Simulation summary

Crystal	Symmetry	System	Method	Remark	Result	experimental value
cubic Co₂MnSn	Fm3̄m	Rh_Co, 1-in-16 replacement	r2SCAN meta-GGA	doubtful: the average over energy may be far from the value at the Fermi level itself, and can even change the other way	spin polarization near E_F -0.55 %	-
Pd2Ni	Immm	(001) surface, 12.2 Å film	PET-OMat-S (machine-learned potential)	-	specific surface energy 1.7 J m⁻²	-
orthorhombic Co₃Fe₂Pt₃	Pmmm	Cu_Fe, 1-in-8 replacement	r2SCAN+rVV10	-	N(E) within ~0.4 eV of E_F 0.656 states/eV per atom; spin polarization near E_F -59.43 %; total spin magnetic moment of the cell 49.98 μB; highest spin moment of any atom 3.301 μB	-
CaF2-type cobalt disilicide	-	-	DFT (PBEsol)	-	mean atomic volume 12 Å3/atom	volume 12.87 Å³/atom (diffraction)
orthorhombic CdMg₂S₂Se	Cmc2₁	(010)-oriented surface, film thickness 10.7 Å	HSE06 hybrid DFT	-	⟨d_NN⟩ 2.437 Å; distance between the top and bottom atomic planes of the slab 8.672 Å; minimum nearest-neighbour distance 2.324 Å	-
rhombohedral CGaHf₂	R3̄m	(112̄0)-oriented surface, film thickness 9.8 Å	HSE06 hybrid DFT	-	N(E) within ~0.2 eV of E_F 0.404 states/eV per atom	-
orthorhombic CuF₂MnO₂	Cmmm	-	HSEsol	-	net magnetic moment μ 0.7 μB/atom	-
Ag2HgGeTeS3	P1	-	PBEsol+D3(BJ)	-	conduction-band effective mass 0.08 mₑ	-